At the HSE06+D3 level, C4Cl3CoO4Pb (R3, #146) shows a theoretical minimum direct energy gap of 3.547 eV.
At the HSE06 hybrid DFT level, AgAlSiS4 (I-4) shows a theoretical minimum direct energy gap of 4.326 eV and a hole effective mass (harmonic mean over directions) of 1.444 m_e.
At the DFT-LDA level, SbGa3Se4Te2 (Cm) (-0.8% uniaxial strain along [100]) shows a theoretical minimum direct energy gap of 0.922 eV.
At the HSE06 hybrid DFT level, Pb6SSe4Te (Cm, #8) (at 4.5 GPa) shows a theoretical minimum direct energy gap of 0.610 eV.
According to DFT (PBEsol), Mg3Al3Si2TaO14 (P321) has a theoretical minimum direct energy gap of 4.434 eV.
According to HSEsol, CaIn2Te4 (I422, #97) (-3% biaxial strain in the (001) plane) has a theoretical minimum direct energy gap of 1.562 eV.
According to evGW@r2SCAN, Ba2ZnS3 (Pnma, #62) has a theoretical minimum direct energy gap of 3.553 eV. Experimentally, Ba2ZnS3 (Pnma) has a band gap of 3.18 eV (powder, optical absorption spectrum).
At the DFT-LDA level, Pb4CdS2Se3 (R3m, #160) (at 4 GPa) shows a theoretical minimum direct energy gap of 0.280 eV.
At the TPSSh level, NaSrSb (P63/mmc, #194) (+1% uniaxial strain along [1-100], other dimensions held) shows a theoretical minimum direct energy gap of 0.292 eV, a total energy per atom referenced to zero strain of 0.301 meV/atom and a σ (uniaxial, tension positive) of 0.415 GPa.
According to r2SCAN+D3(BJ), C12H14N4O2 (P21/c, #14) (at 6 GPa) has a theoretical minimum direct energy gap of 3.299 eV.
According to HSE06 hybrid DFT, a sheet of InSiTe3 (-3% biaxial strain in its plane) has a theoretical minimum direct energy gap of 1.522 eV, a total energy per atom referenced to zero strain of 18.98 meV/atom and an average in-plane stress σ2D (+ tensile, − compressive) of -2.494 N/m.
At the r2SCAN+D3(BJ) level, C10H12N2 (P-1) shows a theoretical minimum direct energy gap of 3.333 eV.
At the MS1 level, HfZr2S3Se3 (R3) (-1.5% uniaxial strain along [11-20]) shows a theoretical minimum direct energy gap of 1.523 eV.
At the TASK level, ordered Mg0.25Hg0.75S (R3m, #160) (on the lattice of MgCd3S4) shows a theoretical minimum direct energy gap of 0.950 eV.
According to HSE06 hybrid DFT, AgIn3Sb2Te2 (P-4m2, #115) has a theoretical minimum direct energy gap of 0.496 eV.
At the DFT-LDA level, Ge2ZrSnO6 (P4/mmm, #123) shows a theoretical minimum direct energy gap of 1.684 eV.
At the DFT (PBEsol) level, ScZn3AlO6 (R3m, #160) (at 3 GPa) shows a theoretical minimum direct energy gap of 2.090 eV.
According to GW (G0W0 from PBE), Cs2PtF6 (P-3m1, #164) has a theoretical minimum direct energy gap of 6.457 eV.
According to evGW0@PBEsol, Pb4H8N2S2 (C2/c, #15) has a theoretical minimum direct energy gap of 2.748 eV.
At the HSE06 hybrid DFT level, Pb2Zr3O8 (C2/m) shows a theoretical minimum direct energy gap of 4.551 eV.
According to SCAN+rVV10, ScNbO4 (I41/a, #88) has a theoretical minimum direct energy gap of 4.097 eV. Experiment gives ScNbO4 (monoclinic wolframite-type, P2/c) a band gap of 4.8 eV (powder, UV-vis diffuse reflectance).
According to r2SCAN meta-GGA, ordered In0.6Ga0.4N (C2/m, #12) (on the lattice of In3Al2N5) has a theoretical minimum direct energy gap of 1.235 eV.
At the LAK level, Sc5AgS8 (F-43m, #216) (+1% biaxial strain in the (111) plane) shows a theoretical minimum direct energy gap of 1.889 eV.
At the rSCAN level, LuBiAl2O6 (P4/mmm, #123) shows a theoretical minimum direct energy gap of 3.683 eV.